Simulation summary

crystal; symmetry; system; method; remark; result; measured
yttrium platinum telluride (YPt₅Te); P4/mmm, tetragonal; -; r2SCAN+SOC; -; electronic density of states near the Fermi level (within about 0.2 eV) 0.444 states/eV per atom; -
intermetallic RuCo₈; I4/mmm, tetragonal; -; r²SCAN; -; magnetic moment 1.84 Bohr magnetons per atom; -
MnSr₂SeO₆; I4/m, tetragonal; -; PET-OMat-S (machine-learned potential); not the ground state; "C11 205.1 GPa; C12 61.09 GPa; C13 79.28 GPa; C33 183.6 GPa; C44 -36.59 GPa"; -
ordered HfS₀.₅Se₁.₅; P-1, triclinic; -; rVV10; -; wavenumber of the lowest-lying optical phonon at the Brillouin zone centre (negative if imaginary) 46.64 cm^-1; -
lead cadmium tin telluride (PbCdSn₂Te₄); P2/m, monoclinic; -2.4% uniaxial strain along [001], other dimensions held; GGA-PBEsol; -; "strain-induced change in total energy 4.535 meV atom⁻¹; uniaxial tensile stress (negative in compression) -2.024 GPa"; -
AlNbO₄ (aluminium niobate); Pnc2, orthorhombic; -; GGA-PBEsol; without LO-TO splitting; highest optical phonon frequency at Γ 865 cm^-1; -
ordered Sn₀.₂₅Si₀.₇₅; P-6m2, hexagonal; +0.5% uniaxial strain along [0001]; PET-OMat-S (machine-learned potential); -; volume 24.0 A^3/atom; -
MnS₂ (manganese disulfide); R-3m, rhombohedral; +3.6% biaxial strain in the (0001) plane; optB88-vdW; -; "electronic density of states near the Fermi level (within about 0.2 eV) 0.243 states/eV per atom; average v_F 1.754 10⁵ m/s; spin polarisation near the Fermi level -62.66 %; maximum local spin moment 2.967 μB"; unstrained MnS2 (pyrite, Pa-3): ordered moment = 5 μB (for Mn)
K2Ba2BiSb; P-4m2; -; GGA-PBEsol; -; volume 45.9 A^3/atom; -
Pd3Ni3GeSi2; P-6; -; GGA-PBEsol; -; formation energy -0.63 eV atom⁻¹; -
Ba2Rh2Zn; R-3m; -2.4% biaxial strain in the (0001) plane; r²SCAN; -; volume 32.3 A^3/atom; -
MoCr7; I4/mmm; -2% biaxial strain in the (001) plane; MACE-MPA-0 (machine-learned potential); -; wavenumber of the lowest-lying optical phonon at the Brillouin zone centre (negative if imaginary) 161.2 cm^-1; -
B2 RuTi; Pm-3m, cubic; -4.5% uniaxial strain along [111], other dimensions held; HSE; -; theoretical energy gap 0.00 eV; unstrained RuTi (B2, Pm-3m): band gap = 0 eV (a metal, no gap)
WTaGe₂Si₂; C2/m, monoclinic; -; DFT-LDA; -; electronic density of states near the Fermi level (within about 0.2 eV) 0.256 states/eV per atom; -
ordered Hf₀.₅Zr₀.₅PtGa₂; Amm2, orthorhombic; at 4 GPa; r²SCAN; -; theoretical energy gap 0.00 eV; -
ZrTiSnS6; P3m1; -; r2SCAN+D3(BJ); -; formation energy -1.33 eV atom⁻¹; -
strontium hafnium sulfide (Sr₂HfS₄); I4/mmm, tetragonal; -; optPBE-vdW; without LO-TO splitting; highest optical phonon frequency at Γ 383 cm^-1; -
molybdenum iron cobalt silicide (MoFeCoSi); F-43m, cubic; -; PET-OMat-S (machine-learned potential); -; formation energy -0.17 eV atom⁻¹; -
palladium aluminum antimonide (PdAlSb); F-43m, cubic; -; SevenNet-l3i5 (machine-learned potential); -; volume 20.0 A^3/atom; -
intermetallic ZrFeRhGa; F-43m, cubic; +0.75% biaxial strain in the (001) plane; r²SCAN; -; wavenumber of the lowest-lying optical phonon at the Brillouin zone centre (negative if imaginary) 184.4 cm^-1; -
trigonal Se; P3121; +3% uniaxial strain along [0001]; MVS; -; theoretical direct gap E_g,dir 1.330 eV; unstrained Se (P3221): smallest direct gap = 1.95 eV (at an unstated temperature)
HGaO2; R3m; -; Hartree-Fock; -; volume 9.2 A^3/atom; HGaO2 (Pnma): volume = 8.22 Å³/atom (293 K, diffraction)
ICl₃ (iodine trichloride); P-1, triclinic; at 2 GPa; r2SCAN+D4; -; theoretical direct gap E_g,dir 1.745 eV; -
BeZn2S2Se; I-4m2; -; DD-r2SCANH; -; theoretical direct gap E_g,dir 4.007 eV; -